First-principles data

Ga2AlAs2Sb (space group P3m1), +1% uniaxial strain along [11-20]; PET-OMat-S (machine-learned potential) (remark: without LO-TO splitting); top optical phonon 320 cm⁻¹
rock-salt RbCl (space group Fm-3m); PBEsol (remark: without LO-TO splitting); top optical phonon 114 cm⁻¹ [expt.: RbCl (Fm-3m): highest zone-centre phonon = 118 cm⁻¹ (film, far-infrared transmission)]
HfZr3N4 (space group No. 221); PET-OMAD-S (machine-learned potential) (remark: without LO-TO splitting); top optical phonon 514 cm⁻¹
ZrRuN2 (space group No. 166), +1.2% shear, axes [0001] and [1-100]; r2SCAN (remark: without LO-TO splitting); top optical phonon 605 cm⁻¹
Mg2SnGeO6 (space group No. 146); SevenNet-l3i5 (machine-learned potential) (remark: without LO-TO splitting); top optical phonon 637 cm⁻¹
Pb2F2ClBr (space group No. 99), -3% uniaxial strain parallel to [100]; PBE (remark: without LO-TO splitting); top optical phonon 274 cm⁻¹
Sc3InAl2N6 (space group No. 99), +1.6% (001) biaxial strain, out-of-plane dimension fixed; PET-MAD-S 1.6 (machine-learned potential) (remark: without LO-TO splitting); top optical phonon 810 cm⁻¹
LaRhSi3 (space group I4mm), +3.6% shear strain between [100] and [001]; PBE (remark: without LO-TO splitting); top optical phonon 356 cm⁻¹
ZrPtSe4 (space group No. 10), +3.38% shear, axes [001] and [010]; PBE+D3(BJ) (remark: without LO-TO splitting); top optical phonon 240 cm⁻¹
hcp Au (space group No. 194); PBE (remark: without LO-TO splitting); top optical phonon 144 cm⁻¹
2H-WSe2 (space group P63/mmc), +1% biaxial strain in the (0001) plane, other dimensions held; PBE+D3(BJ) (remark: without LO-TO splitting); top optical phonon 302 cm⁻¹ [expt.: unstrained WSe2 (P63/mmc): highest zone-centre phonon = 310 cm⁻¹ (resonant Raman scattering)]
CsInO2 (space group No. 194), under 8 GPa pressure; PBEsol (remark: without LO-TO splitting); top optical phonon 502 cm⁻¹
BaPbSn2O6 (space group Amm2); MACE-MPA-0+D3(BJ) (machine-learned potential) (remark: without LO-TO splitting); top optical phonon 663 cm⁻¹
GeSi4C5 (space group No. 160); SevenNet-l3i5+D3(BJ) (machine-learned potential) (remark: without LO-TO splitting); top optical phonon 907 cm⁻¹
Pb2ZrTiO6 (space group No. 99), -1.2% (001) biaxial strain; PET-OMat-S (machine-learned potential) (remark: without LO-TO splitting); top optical phonon 812 cm⁻¹
B2 AlRu (space group Pm-3m); PET-OMat-S (machine-learned potential) (remark: without LO-TO splitting); top optical phonon 305 cm⁻¹
Cd4Te3Se (space group No. 215), +1.5% (111) biaxial strain; Stillinger-Weber (force field) (remark: without LO-TO splitting); top optical phonon 224 cm⁻¹
LaScO3 (space group No. 11); PBEsol (remark: without LO-TO splitting); top optical phonon 601 cm⁻¹
Mg2HfSiO6 (space group No. 9); MACE-MPA-0 (machine-learned potential) (remark: without LO-TO splitting); top optical phonon 935 cm⁻¹
cubic PbZrO3 (space group Pm-3m), at 2 GPa; PET-OMat-S (machine-learned potential) (remark: without LO-TO splitting); top optical phonon 534 cm⁻¹
PtSeTe (space group P3m1), at 1 GPa; r²SCAN+rVV10 (remark: without LO-TO splitting); top optical phonon 195 cm⁻¹
calcite-type NaNO3, under 2 GPa pressure; PET-OMat-S (machine-learned potential) (remark: without LO-TO splitting); top optical phonon 1389 cm⁻¹ [expt.: NaNO3 (R-3c): highest zone-centre phonon = 1384 cm⁻¹ (powder, film, micro-Raman)]
GaSe, isolated sheet, -0.8% in-plane biaxial strain; PBEsol (remark: without LO-TO splitting); top optical phonon 316 cm⁻¹
Ga4PAs2Sb (space group P3m1); r2SCAN (remark: without LO-TO splitting); top optical phonon 353 cm⁻¹